Calculated properties

Crystal, Symmetry, System, Functional, Remark, net spin moment [μB/atom], observed
CoFe5MnGe, P2/m, "+3% biaxial strain parallel to (100), zero out-of-plane strain", r²SCAN, -, 2.28, -
C16H28CuN2O2, C2/c, -, vdW-DF-cx, -, 0.02, -
Pd3Cu5Co, Imm2, P = 10 GPa, GGA-PBEsol, -, 0.23, -
InAu2Ti3, P4/mmm, P = 8 GPa, GGA-PBEsol, doubtful, 0.00, -
PtPd4Mn, C2/m, -, HSE06, -, 0.13, -
Ni3Co2Mn2, Cmmm, -, r²SCAN, not the ground state, 1.81, -
MoNi3, R-3m, -, GGA-PBEsol, -, 0.15, -
Sn2CoLi4S7, C2, -, HSE06, -, 0.21, -
Pt14VNb, Imm2, -, GGA-PBEsol, -, 0.03, -
MnN, I4/mmm, +2% biaxial strain in the (001) plane, r²SCAN, -, 0.00, -
FePd3Au, Cmcm, -, GGA-PBEsol, -, 0.81, -
ZrNb2VN4, P2/m, spins alternating (100) planes, GGA-PBEsol, -, 0.00, -
Zn3CoTi8, P4/mmm, sheared by +4.5% between the [110] and [001] axes, BEEF-vdW, -, 0.03, -
V2TaHfO6, R3, P = 20 GPa, HSE06, -, 0.10, -
U2NiZnSn2, P-6m2, +3% biaxial strain in the (0001) plane, WC, -, 0.89, -
Ru2CeAs2, I4/mmm, -, PBEsol+SOC, -, 0.09, "saturation moment per atom 0.234 μB (powder, in a saturating field, along c, 2 K, high-field magnetisation along the easy axis)"
NiFeMnB, I-4, -, GGA-PBE, -, 0.43, -
FeY2MgO6, C2/m, P = 6 GPa, GGA-PBEsol, -, 0.20, -
FrMnBi, P4/nmm, -, SCAN0, -, 0.00, -
V5PbGe6, C222, lattice fixed to that of PbSi5Ge6, GGA-PBEsol, -, 0.71, -
Ti2PtAl3, P63/mmc, -, r²SCAN, -, 0.42, -
Pd2Pt3Fe2, C2/m, parallel spins, HSE06, -, 1.17, -
FeSc3O6, Cmc21, FM state, MS0, -, 0.50, -
FeCr3Mo2, R-3m, lattice fixed to that of Nb2Cr3Fe, GGA-PBEsol, -, 0.20, -